Simulation summary

[r2SCAN] amorphous In-Zn oxide (In:Zn = 1:3), Zn atom (bonded to 4 O; 3.15 Å from the defect) at interstitial H (charge -1; as a hydroxyl; nearest metals Zn at 2.3 Å, Zn at 2.5 Å, Zn at 2.6 Å, In at 2.7 Å and Zn at 3.0 Å) (remark: such values missed their lab check; a learned potential made the glass; it may ionize in a larger cell; metals trap two of the electrons, and in HSE06 such forms are almost never as stable as charge +1): nuclear quadrupole coupling constant C_Q of ⁶⁷Zn = 15.0 MHz, quadrupolar asymmetry = 0.50
[HSE06 on r2SCAN geometries] SnO2 (P42/mnm) with Ta on 4.17% of the Sn sites (1.1×10²¹ cm⁻³), periodic array of neutral dopants, at the undoped r2SCAN lattice, no spin-orbit coupling (remark: not checked against measurements): mean energy of the second-lowest Ta d level in the conduction band (above the valence band edge) = 5.67 eV, bottom of the second-lowest Ta d level in the conduction band (above the valence band edge) = 5.47 eV, top of the second-lowest Ta d level in the conduction band (above the valence band edge) = 5.81 eV, filling of the second-lowest Ta d level in the conduction band = 0.0 %, share on Ta of the second-lowest Ta d level in the conduction band = 69 %
[PBEsol (partly with r2SCAN force constants) + T-matrix and Boltzmann transport] tetragonal rutile stannic oxide, H_O center, charge +1, no free-carrier scattering, 1e20 defects/cm³, averaged over directions (remark: the same calculation in r2SCAN missed its lab check on dopants that give free carriers; the defect's scattering is probably a little low; rough, as a distortion around the defect is nearly unstable): lattice thermal conductivity κ_L at 200 K = 37.6 W m-1 K-1, lattice thermal conductivity κ_L at 400 K = 20.2 W m-1 K-1, lattice thermal conductivity κ_L at 600 K = 13.8 W m-1 K-1
[r2SCAN] beta-ZnPd (space group P4/mmm, No. 123): lattice constant a = 2.884 angstrom, cell length c = 3.349 angstrom; vs measured: a = 2.899, c = 3.346 Å (diffraction)
[RPBE//r2SCAN+rVV10] H-Si(110) surface with each top Si atom singly terminated, etch step (*Si)(*SiH)SiF2 + HF(g) + H2O(g) → (*Si)SiF3 + *SiH2 + H2O(g) (HF breaking the Si-Si chain bond, with H2O as the proton's relay; once the site has reacted with 1 HF), 1.25 nm² cell (remark: r2SCAN+rVV10 missed its lab check on barriers; a lower path may exist): reaction barrier measured from the adsorbed initial state = 1.71 eV, saddle-point energy relative to the separated-reactant asymptote = 1.33 eV, activation energy of the reverse reaction starting from the adsorbed products = 1.50 eV
[HSE06-D3(BJ)//r2SCAN+rVV10] Cl- and NH-capped β-Si3N4(0001) (6.0 and 6.0 sites/nm², respectively), 1.50 nm² cell (remark: one edge is a state of the slab's back): highest occupied level of the slab relative to vacuum = -7.08 eV, E_LUMO of the slab relative to E_vac = -2.04 eV
[ωB97M-V//ωB97X-D3(BJ)] the gas-phase dissociation SiFBr2I → SiBr2I + F (remark: not checked against measurements): bond dissociation energy at 0 K = 6.34 eV
[optB88-vdW//rev-vdW-DF2] rocksalt hafnium mononitride (space group Fm-3m, No. 225) (remark: not checked against measurements): Δ_fG at T = 200 °C, harmonic, referenced to Hf(s) + N2(g) at p(N2) = 1 bar = -1.643 eV per atom, Δ_fG at T = 300 °C, harmonic, referenced to Hf(s) + N2(g) at p(N2) = 1 bar = -1.595 eV per atom, Δ_fG at T = 400 °C, harmonic, referenced to Hf(s) + N2(g) at p(N2) = 1 bar = -1.549 eV per atom
[PBE0-D3(BJ) on r2SCAN+rVV10 geometries] hydrogenated amorphous carbon (a-C:H) with 36% H (modelled as C96H54), one NH3 molecule, at one cell's bottleneck, centred 1.77 Å from the nearest atom of the undisturbed glass, closest contact H to H 1.65 Å (remark: not checked against measurements; the glass is a bond-switching model; for the intact gas, which may also react with the glass): overall permeation barrier along the optimal minimum-energy path (MEP) through the glass, referenced to the isolated gas species = 1.09 eV, diffusion activation energy E_D (maximum along the most favourable pathway through the glass, measured from the most stable site) = 1.55 eV
[r2SCAN with spin–orbit coupling] CsCl-type GaIr (space group Pm-3m, No. 221), r2SCAN structure: ballistic conductance per unit area across the (001) plane = 0.423 ×10¹⁵ S/m², ballistic conductance per unit area across the (110) plane = 0.396 ×10¹⁵ S/m², ballistic conductance per unit area across the (111) plane = 0.401 ×10¹⁵ S/m²
[r2SCAN] In-Ga-Zn oxide (amorphous, 1:3:2 metal atomic ratio), Ga atom (bonded to 4 O; 3.62 Å from the defect) at interstitial H (charge +1; as a hydroxyl; nearest metals Ga at 2.3 Å, Zn at 2.7 Å, In at 2.7 Å, Ga at 2.9 Å and In at 2.9 Å) (remark: such values missed their lab check; a learned potential made the glass; the sign means little, as η is near 1): ⁷¹Ga quadrupole coupling constant (C_Q) = 14.4 MHz, quadrupolar asymmetry = 0.91
[a collision-limit estimate on PBE0-D3(BJ)] gas-phase reaction TiCp(NEt2)3 → TiCp(NEt2)2 + NEt2 (remark: not checked against measurements): log10(k∞,max/s⁻¹) at 200 °C = -5.1, log10(k∞,max/s⁻¹) at 300 °C = -0.5, log10(k∞,max/s⁻¹) at 400 °C = 2.7
[rev-vdW-DF2] surface reaction NbI* + H* → Nb* + HI* on the Si-terminated NbSi2(10-12) surface: breaking Nb-I bond distance at the TS = 4.65 angstrom, TS I···H distance (bond formation) = 1.67 angstrom, ν_imag of the transition state (magnitude, slab frozen) = 13 1/cm, Q_ads^TS (Bader, net) = 0.57 e, E_ZPE(TS) − E_ZPE(IS) = -0.05 eV
[HSE06] polar Pca2₁ phase of ZrO2 with 12.5 cat.% Yb and compensating vacancies on 3.12% of O sites, stress-free, one quasi-random Zr28Yb4O62 cell, single domain, axis 1 the long one and 3 along the polarization as counted from fluorite (remark: not checked against measurements; the polar phase is strongly distorted; uncertain, as one strain is very soft): piezoelectric coefficient d31 = 0.2 pm/V, piezoelectric coefficient d32 = -3.3 pm/V, piezoelectric coefficient d15 = -2.0 pm/V, piezoelectric coefficient d24 = 17.9 pm/V
[PW6B95-D3(BJ)//ωB97X-D3(BJ)] vapor-phase reaction between Ni(dmap)2 and a free H atom that yields Ni(CH3N(CH3)CH2C(CH3)O)(dmap) and H2, dmap: 1-dimethylamino-2-propoxide (remark: the same calculation in ωB97M-V missed its lab check on transition metals' reaction enthalpies): Δ_rH(298 K) = -102.3 kJ mol⁻¹
[optB88-vdW//r2SCAN+rVV10] amorphous Al2O3 with 7.2 OH per nm², reaction O-[C3H9Si]* + MoF6 → O-MoF5* + [C3H9Si]F at a full inhibitor layer of (dimethylamino)trimethylsilane (bound by SiMe3(NMe2) + H* → SiC3H9* + C2H7N; 2.7 per nm²), 1.11 nm² cell (remark: not checked against measurements; one patch of a glass that a learned potential made; the slab has a lower form): ΔE‡ relative to the separated reactants = 0.49 eV, energy barrier with respect to the adsorbed state = 1.12 eV, reaction energy to the adsorbed products, relative to the separated reactants = -1.12 eV, reaction energy to the fully separated products, referenced to the separated reactants = -1.11 eV
[a collision-limit estimate on ωB97M(2)//PBE0-D3(BJ)] gas-phase reaction CdI → Cd + I (remark: not checked against measurements): log10(k∞,max/s⁻¹) at 200 °C = 2.7, log10(k∞,max/s⁻¹) at 300 °C = 4.6, log10(k∞,max/s⁻¹) at 400 °C = 6.0
[LAK on r2SCAN geometries] amorphous InGaZnO4, Ga atom (bonded to 4 O; to 5 O without the defect; 2.51 Å from the defect) at an O vacancy (charge 0; the missing O was bonded to 3 In and 1 Ga; nearest metals In at 1.5 Å, In at 2.1 Å, Ga at 2.5 Å, In at 2.8 Å and Ga at 3.5 Å) (remark: such values missed their lab check; a learned potential made the glass): ⁷¹Ga quadrupole coupling constant (C_Q) = 9.8 MHz
[transition-state theory on rev-vdW-DF2//r2SCAN+rVV10 (no better than guessing on published processes)] amorphous Si3N4 with 4.3 NH2 and 4.3 NH per nm² versus amorphous SiO2 with 4.1 OH per nm², initial uptake of MoCl5 after the inhibitor bis(dimethylamino)dimethylsilane (100 Pa; a layer with a one-molecule gap in each cell wherever it stays), precursor at 10 Pa (remark: this method missed its lab check on sticking probabilities; first steps on ideal surfaces, not a film's selectivity; one patch of a glass that a learned potential made; the slab has a lower form; this approach missed its lab check on selectivity): difference in log10 uptake rate between Si3N4 and SiO2 (250 °C, first minus second) = 6.9
[r2SCAN-D4//ωB97X-D3(BJ)] gaseous SiH⁻, triplet, anion of: silylidyne radical (remark: the singlet is spin-contaminated, so the true gap is probably about twice this): E_el(S = 0) − E_el(S = 1) = 0.17 eV
[r2SCAN-D4//ωB97X-D3(BJ)] Rh⁻ + H channel of DEA to gaseous RhH (remark: not checked against measurements; an atom's spin-orbit lowering may be too small): thermochemical threshold at 0 K = 1.94 eV
[B2GP-PLYP-D3(BJ)//ωB97X-D3(BJ)] gas-phase dissociation SiH3(dmae) → SiH3 + dmae, dmae: 2-dimethylaminoethoxo (remark: not checked against measurements): bond dissociation energy at 0 K = 4.79 eV
[RPBE on rescaled r2SCAN geometries] cubic cobalt disilicide (space group Fm-3m, No. 225), free-standing 0.31 nm thick (111) film, 3 atomic layers, both faces Si-terminated and cut 0.77 Å above the next Co layer: N(E_F) = 0.434 states/(eV atom)
[HISS] O-vacancy defect in an a-In-Zn-O film composition of In:Zn = 1:2 (atomic), 156-atom sample no. 7, Fermi level at the conduction band minimum, against ½O2 (remark: a learned potential made the glass; not checked against measurements; corrected for the glass's own relaxation): ΔE_f of the most stable configuration among the sites, q = +2 = 2.24 eV, ΔE_f of the most stable configuration among the sites, q = 0 = 3.03 eV
[r2SCAN+rVV10] 2H-tungsten diselenide, Bi_W center: Q_Bader(Bi), q = -2 = 1.05 e
[r2SCAN] hexagonal tantalum mononitride (space group P-6m2, No. 187), WC-type structure, under a constant hydrostatic pressure of 8 GPa, in tension along [0001], other stresses relaxed, stress and strain counted from the hydrostatic state: Ta-N bond length (most elongated bond of this type) under a tensile strain of 12.5% = 2.310 angstrom, Ta-N bond length (most elongated bond of this type) under a tensile strain of 15% = 2.333 angstrom
[r2SCAN+rVV10] initially bare Si0.5Ge0.5(100), with buckled dimers (p(2×2)), after adsorbing 9.8 F per nm², 1.23 nm² cell (remark: a rebuilt layer, which a real surface needn't reach; from a provisional projection; one random arrangement of the alloy): pre-modification mean ICOHP of intact back-bonds to Ge and Si at surface Si sites that receive 1 added F = -5.51 eV, mean ICOHP of the unbroken Si–Ge and Si–Si backbonds after surface modification (surface Si bound to 1 of the added F atoms) = -5.44 eV
[rev-vdW-DF2] freestanding 2H-phase WS2 monolayer with one W atom replaced by S under 4% in-plane biaxial tension (remark: not checked against measurements): formation energy when neutral (from α-S and bcc W) = 4.77 eV, ΔE_f, neutral charge state, W-rich conditions = 5.94 eV, ΔE_f, neutral charge state, S-rich conditions = 2.42 eV
[HSE06 on r2SCAN+rVV10 geometries] a free-standing (100) film of 6 cation layers cut from polar orthorhombic (Pca21) ZrO2, polar axis c, with 1 × (O added as a peroxide) on each face per 26 Å² cell (remark: not checked against measurements; it may have no barrier to the lower form; only metastable): specific surface energy (mean of both faces, relative to the crystal and free O2 at 0 K) = 1.5 J m⁻², ΔE vs. bulk m-phase (P21/c) and free O2 at 0 K = 467.0 meV per cation, E_ads per O bound as peroxide (vs. bare film + O2, negative if favorable) = 0.220 eV, absolute value of the vacuum-level discontinuity across the film = 0.00 eV, ionization energy shift with respect to the bare film (referenced to the bulk band edge, average of both faces) = -0.09 eV
[ωB97M-V//ωB97X-D3(BJ)] Ta(O)H2 → Ta(O)H + H (gas phase) (remark: not checked against measurements; a ground state's spin is unsure): bond dissociation energy at 0 K = 3.33 eV
[ωB97M-V//ωB97X-D3(BJ)] homogeneous gas reaction in which PtCl2(CO) oxidatively adds SiH4 to afford PtH(SiH3)Cl2(CO): Eckart tunnelling correction κ for the highest-energy TS at 100 °C = 1, Eckart tunnelling correction κ for the highest-energy TS at 200 °C = 1, Eckart tunnelling correction κ for the highest-energy TS at 300 °C = 1, Eckart tunnelling correction κ for the highest-energy TS at 400 °C = 1
[r2SCAN+rVV10//PBE0-D3(BJ)] the gas-phase reaction Al(CH3)2Cp → Al(cyclo[CCHCHCHCH])(CH3) + CH4 (remark: the same calculation in ωB97M-V missed its lab check on main-group barriers): Eyring activation enthalpy at 298 K (single step) = 257.3 kJ mol⁻¹